Compound & Space group & Case & experimental value & Functional & Remark & Result \\
\hline
rhombohedral InGeTe & R-3m, #166 & - & - & HSE06+D3(BJ) & - & calculated largest E$_g$ near the Fermi energy 0.264 eV; calculated occupied-unoccupied gap 0.264 eV \\
alpha-SrCN2 & Pnma & As substituting for N (site 1 of 2), 1 in 16 & - & HSE12 & - & calculated largest E$_g$ near the Fermi energy 4.229 eV; calculated occupied-unoccupied gap 4.229 eV \\
LiZrRhPb & F-43m & - & - & HSE & - & calculated largest E$_g$ near the Fermi energy 1.620 eV; calculated occupied-unoccupied gap 1.620 eV \\
tetragonal KNaWO$_2$F$_4$ & P4/nmm, #129 & neutral antisite W on the Na sublattice (WNa), 36-atom cell & - & r²SCANh & doubtful & calculated largest E$_g$ near the Fermi energy 1.296 eV \\
cubic zirconium pyrovanadate & Pa-3, #205 & In dopant on a Zr site (In$_{\mathrm{Zr}}$), 1 in 4 & undoped ZrV2O7 (Pa-3): optical gap 2.05 eV (ceramic, 298 K, UV-vis absorption) & DD-r²SCANH & - & calculated largest E$_g$ near the Fermi energy 3.852 eV; M$_{tot}$ per cell 1 Bohr magnetons; largest local magnetic moment (spin contribution) 0.098 Bohr magnetons \\
monoclinic HgZn$_2$Te$_3$ & Cm, #8 & Cl dopant on a Te site (ClTe) (site 1 of 6), 1 in 18 & - & GGA-PBEsol & - & calculated largest E$_g$ near the Fermi energy 0.424 eV; calculated occupied-unoccupied gap 0.000 eV \\
orthorhombic KAuSe & Cmcm, #63 & Zn dopant on an Au site (ZnAu), 1 in 8 & - & HSE & doubtful: a missing or small moment may come from starting with too little spin, or none & calculated largest E$_g$ near the Fermi energy 2.139 eV; calculated occupied-unoccupied gap 0.000 eV \\
trigonal ordered Mg$_{0.25}$Zn$_{0.75}$Se$_{0.5}$Te$_{0.5}$ & P3m1, #156 & Sb dopant on a Zn site (SbZn) (next to 1 Se and 3 Te), 1 in 12 & - & HSE & doubtful & calculated largest E$_g$ near the Fermi energy 0.849 eV; M$_{tot}$ per cell 1 Bohr magnetons; largest local magnetic moment (spin contribution) 0.363 Bohr magnetons \\
trigonal CsK$_2$Br$_3$ & P-3m1, #164 & neutral Cs-site vacancy (VCs), 24-atom cell & - & HSE & - & calculated largest E$_g$ near the Fermi energy 5.025 eV; calculated occupied-unoccupied gap 0.000 eV; M$_{tot}$ per cell 1 Bohr magnetons; largest local magnetic moment (spin contribution) 0.142 Bohr magnetons \\
monoclinic In$_4$GaAl$_2$As$_7$ & Cm, #8 & neutral As-site vacancy (VAs) (site 1 of 7), 42-atom cell & - & HSE & - & calculated largest E$_g$ near the Fermi energy 0.694 eV; calculated occupied-unoccupied gap 0.000 eV \\
monoclinic Tl$_2$Sn$_2$S$_3$ & C2/c, #15 & - & - & HISS+SOC & - & calculated largest E$_g$ near the Fermi energy 1.311 eV; calculated occupied-unoccupied gap 1.311 eV \\
orthorhombic calcium titanium trioxide & - & In dopant on a Ca site (InCa), 1 in 8 & undoped CaTiO3 (Pnma): band gap 3.6 eV (approximate) & HSE & - & calculated largest E$_g$ near the Fermi energy 4.056 eV; calculated occupied-unoccupied gap 0.000 eV \\
triclinic InZnBr$_3$ & P1, #1 & Au dopant on a Zn site (AuZn) (site 1 of 2), 1 in 6 & - & r²SCAN & - & calculated largest E$_g$ near the Fermi energy 2.666 eV; calculated occupied-unoccupied gap 0.000 eV \\
wurtzite ZnTe & P63mc & Nb substituting for Zn, 1 in 18 & ZnTe (P63mc): band gap 2.3 eV (nanostructure, micro-photoluminescence of single nanowires at room temperature) & HSE & - & calculated largest E$_g$ near the Fermi energy 0.804 eV; M$_{tot}$ per cell 3 Bohr magnetons; largest local magnetic moment (spin contribution) 1.860 Bohr magnetons \\
monoclinic ordered AlP$_{0.4}$As$_{0.2}$Sb$_{0.4}$ & Cm, #8 & - & - & HSE & - & calculated largest E$_g$ near the Fermi energy 0.953 eV; calculated occupied-unoccupied gap 0.953 eV \\
tetragonal AgZn$_2$InTe$_4$ & I-42m, #121 & - & - & HSE & - & calculated largest E$_g$ near the Fermi energy 1.482 eV; calculated occupied-unoccupied gap 1.482 eV \\
rhombohedral ordered Ga$_{0.125}$Al$_{0.875}$As$_{0.5}$Sb$_{0.5}$ & R3m, #160 & neutral antisite Al on the As sublattice (AlAs) (site 4 of 4), 48-atom cell & - & HISS & doubtful: the moment doesn't fit the electron count, so bands are partly filled on this k-mesh & calculated largest E$_g$ near the Fermi energy 0.559 eV; calculated occupied-unoccupied gap 0.000 eV; M$_{tot}$ per cell 1 Bohr magnetons; largest local magnetic moment (spin contribution) 0.196 Bohr magnetons \\
HfSn3O8 & Immm & - & - & DFT-LDA & - & calculated largest E$_g$ near the Fermi energy 1.641 eV; calculated occupied-unoccupied gap 1.641 eV \\
chalcopyrite AgInS2 & I-42d & Rh substituting for In, 1 in 8 & undoped AgInS2 (chalcopyrite, I-42d): band gap 1.87 eV (direct) & HSE & doubtful: a hybrid seldom loses a moment, so this one has probably kept a false state from its start & calculated largest E$_g$ near the Fermi energy 0.625 eV; calculated occupied-unoccupied gap 0.000 eV; M$_{tot}$ per cell 0.000 Bohr magnetons; largest local magnetic moment (spin contribution) 0.000 Bohr magnetons \\
cubic SiC$_2$N$_4$ & Pn-3m, #224 & F dopant on a N site (FN), 1 in 16 & - & r²SCAN & - & calculated largest E$_g$ near the Fermi energy 4.270 eV; calculated occupied-unoccupied gap 4.270 eV \\
trigonal PbVAsO$_6$ & P312, #149 & - & - & r²SCANh & - & calculated largest E$_g$ near the Fermi energy 1.268 eV; calculated occupied-unoccupied gap 1.268 eV \\
wurtzite indium monophosphide & - & Mo dopant on an In site (MoIn), 1 in 18 & InP (P63mc): band gap 1.42 eV (nanostructure, 300 K, photoluminescence) & HSE & doubtful & calculated largest E$_g$ near the Fermi energy 0.636 eV \\
Al2S2Se & I41md & - & - & GGA-PBEsol & - & calculated largest E$_g$ near the Fermi energy 2.709 eV; calculated occupied-unoccupied gap 2.709 eV \\
orthorhombic K$_4$Cu$_2$SbBi & Amm2, #38 & Hg dopant on a Cu site (HgCu), 1 in 8 & - & HSE & - & calculated largest E$_g$ near the Fermi energy 0.782 eV; calculated occupied-unoccupied gap 0.000 eV \\
orthorhombic ordered Cd$_{0.75}$Zn$_{0.25}$S$_{0.25}$Te$_{0.75}$ & Amm2, #38 & neutral Te-site vacancy (VTe) (next to 3 Cd and 1 Zn), 32-atom cell & - & GGA-PBEsol & - & calculated largest E$_g$ near the Fermi energy 0.731 eV; calculated occupied-unoccupied gap 0.731 eV \\
wurtzite-derived Mg$_2$PN$_3$ & - & - & band gap 5.3 eV (powder, N K-edge X-ray emission and absorption spectroscopy) & r²SCAN0 & - & calculated largest E$_g$ near the Fermi energy 6.291 eV; calculated occupied-unoccupied gap 6.291 eV \\
monoclinic Ca$_3$Al$_2$As$_4$ & C2/c, #15 & - & - & HSE & - & calculated largest E$_g$ near the Fermi energy 1.722 eV; calculated occupied-unoccupied gap 1.722 eV \\
YTiNO2 & I212121 & C substituting for N, 1 in 8 & - & HISS & - & calculated largest E$_g$ near the Fermi energy 1.863 eV; calculated occupied-unoccupied gap 1.863 eV; M$_{tot}$ per cell 1 Bohr magnetons; largest local magnetic moment (spin contribution) 0.466 Bohr magnetons \\
monoclinic Ag$_2$HgSnS$_2$Se$_2$ & C2, #5 & Au dopant on an Ag site (AuAg), 12.5% Au & - & HSEsol+SOC & - & calculated largest E$_g$ near the Fermi energy 0.833 eV; calculated occupied-unoccupied gap 0.833 eV \\
orthorhombic Si$_2$CN$_4$ & Aea2, #41 & Mn dopant on a Si site (MnSi), 12.5% Mn & - & SOGGA11-X & - & calculated largest E$_g$ near the Fermi energy 3.776 eV; calculated occupied-unoccupied gap 3.776 eV; M$_{tot}$ per cell 3 Bohr magnetons; largest local magnetic moment (spin contribution) 3.012 Bohr magnetons \\
monoclinic In$_4$Al$_3$P$_5$Sb$_2$ & Cm, #8 & neutral Al-site vacancy (VAl) (site 3 of 3), 42-atom cell & - & M06-SX & doubtful & calculated largest E$_g$ near the Fermi energy 0.632 eV; M$_{tot}$ per cell 1 Bohr magnetons \\
hexagonal Rb$_2$KAs & P6$_3$/mmc, #194 & P dopant on an As site (PAs), 1 in 8 & - & HSE12 & - & calculated largest E$_g$ near the Fermi energy 0.688 eV; calculated occupied-unoccupied gap 0.688 eV \\